Computed values

With DFT-r2SCAN, we obtain for Ta2AlGe (space group Immm) (on the lattice of Ta2SiGe) a mean distance to the closest neighbouring atom of 2.594 angstrom and a mean distance d_avg of the 4 nearest atoms from the Al site of 2.638 angstrom.

With DFT-PBE, we obtain for intermetallic Ag2CuSn (space group #6) ([010] axis strained uniaxially by +1.2%) an a-axis length of 5.142 angstrom, a b lattice parameter of 4.726 angstrom, a lattice parameter c of 5.908 angstrom, a density of 9.207 g/cc, a mean distance to the closest neighbouring atom of 2.848 angstrom and a shortest Ag–neighbor distance in the first coordination shell of 2.820 angstrom.

Calculations on intermetallic In2GaBi3 (space group #21) (under biaxial strain of +1.6% in the (100) plane) with DFT-PBEsol yield an a-axis length of 6.764 angstrom, a b lattice parameter of 20.90 angstrom, a lattice parameter c of 4.848 angstrom, a density of 8.976 g/cc, a mean distance to the closest neighbouring atom of 3.054 angstrom and a shortest In–neighbor distance in the first coordination shell of 3.061 angstrom.

With DFT-PBEsol, we obtain for ordered AlP0.4As0.6 (space group #8) (fixed Ga5P2As3 cell) a mean distance to the closest neighbouring atom of 2.394 angstrom and a mean distance d_avg of the 4 nearest atoms from the Al site of 2.412 angstrom.

Calculations on Ni3Fe (space group Fm-3m) with DFT-PBE yield a mean atomic volume of 11.2 Å3/atom. In experiments on Ni3Fe (Pm-3m), the volume is 11.14 Å³/atom (diffraction).

Calculations on Cs2KInI6 (cesium potassium indium iodide) (space group #225) (under biaxial strain of -2.4% in the (001) plane) with DFT-PBEsol yield a mean atomic volume of 45.0 Å3/atom.

Calculations on CuSn (space group R-3m) with PBE+SOC yield a mean atomic volume of 19.4 Å3/atom. Measurements on CuSn (P63/mmc) find a volume of 19.33 Å³/atom (diffraction).

Calculations on ErNi2B2C (space group I4/mmm) with MACE-MPA-0 (machine-learned potential) yield an E_form of -0.54 eV/atom.

Calculations on PbS2O5 (space group #14) with DFT-PBEsol yield a harmonic mean of the directional hole effective masses of 1.528 m_e.

Calculations on InGa2AlO6 (indium gallium aluminum oxide) (space group #8) (under biaxial strain of +1.5% in the (001) plane) with HSE06@PBE yield a computed energy band gap of 3.94 eV.

With DFT-PBEsol, we obtain for CaZn3O4 (calcium zinc oxide) (space group #38) (remark: doubtful) a harmonic mean of the directional hole effective masses of 0.736 m_e.

Calculations on tetradymite-type Sb2SeTe2 (space group R-3m) (+0.75% uniaxial strain along [11-20]) with SevenNet-0+D3(BJ) (machine-learned potential) (remark: without LO-TO splitting) yield a highest-frequency Γ mode without LO–TO splitting of 176 cm⁻¹. Experiment gives unstrained Sb2SeTe2 (rhombohedral tetradymite-type, R-3m) a highest zone-centre phonon of 168 cm⁻¹ (300 K, polarised micro-Raman).

With DFT (LDA), we obtain for ordered Cd0.5Zn0.5Se (space group #156) a computed energy band gap of 0.50 eV. Measurements on Cd0.5Zn0.5Se (alloy, F-43m) find a band gap of 2.1 eV (experimental value quoted from Adachi's 2009 compilation).

With r2SCAN+rVV10, we obtain for PtNi3Ge4 (platinum nickel germanide) (space group #6) a density of states within about 0.2 eV of the Fermi energy of 0.306 states/eV per atom.

With PET-OMat-S (machine-learned potential), we obtain for double perovskite Cs2AgSbBr6 a mean atomic volume of 36.8 Å3/atom.

With MACE-MPA-0 (machine-learned potential), we obtain for Sr2FeNiO6 (strontium iron nickel oxide) (space group #123) a Hill shear modulus of 70.20 GPa, a Young's modulus (Voigt–Reuss–Hill average) of 178.2 GPa, an elastic modulus C11 of 215.9 GPa, an elastic modulus C12 of 82.94 GPa, an elastic modulus C13 of 91.41 GPa and an elastic modulus C33 of 194.9 GPa.

With Stillinger-Weber (force field), we obtain for Hg2ZnSTe2 (space group #156) a bulk modulus B0 of 53 GPa.

Calculations on Sr2ZrSnO6 (strontium zirconium tin oxide) (space group #87) (under biaxial strain of +1.5% in the (100) plane) with rigid-ion Morse (force field) yield an E_strain of 5.831 meV/atom and a half-trace of the in-plane stress tensor (compression negative) of 4.420 GPa.

Calculations on AuTe2I (space group #51) (under biaxial strain of +1.5% in the (010) plane) with DFT-PBEsol yield an E_strain of 2.394 meV/atom and a half-trace of the in-plane stress tensor (compression negative) of 0.876 GPa.

With GW (G0W0@PBEsol), we obtain for Ba2LaNbO6 (space group C2/m) a computed energy band gap of 4.59 eV.

With r2SCAN+rVV10, we obtain for AgTaO3 (silver tantalum oxide) (space group #63) a mean atomic volume of 16.9 Å3/atom. Measurements on AgTaO3 (R3c) find a volume of 12.10 Å³/atom (diffraction).

With DFT-PBE, we obtain for MgSnN2 (magnesium tin nitride) (space group #160) a Hill shear modulus of 54.71 GPa, a Young's modulus (Voigt–Reuss–Hill average) of 141.5 GPa, an elastic modulus C11 of 213.9 GPa, an elastic modulus C12 of 80.99 GPa, an elastic modulus C13 of 53.65 GPa and an elastic modulus C33 of 221.7 GPa.

With DFT-r2SCAN, we obtain for layered hexagonal AlN (space group P63/mmc) (-1.5% biaxial strain in the (10-10) plane) a mean atomic volume of 9.5 Å3/atom. When unstrained AlN (P63mc) is measured, the volume is 10.43 Å³/atom (diffraction).

Calculations on Cu2InAlO4 (copper indium aluminum oxide) (space group #12) (under biaxial strain of +0.5% in the (001) plane) with DFT-PBEsol yield an a-axis length of 11.55 angstrom, a b lattice parameter of 3.069 angstrom, a lattice parameter c of 5.405 angstrom, a density of 5.838 g/cc, a mean distance to the closest neighbouring atom of 1.887 angstrom and a shortest In–neighbor distance in the first coordination shell of 2.149 angstrom.